Crystal & Symmetry & experiment & Theory & Volume [Å³ per atom] \\
\hline
Cu2FeAlO5 & P-1 & - & r2SCAN+U & 10.1 \\
EuNi₃N₃ & Pmm2, orthorhombic & - & DFT-r2SCAN & 15.7 \\
beta-Ga2Se3 & Cc & volume = 24.56 Å³/atom (diffraction) & r2SCANh & 25.1 \\
Pb3Ni3O11 & Pn-3 & - & DFT-r2SCAN & 10.5 \\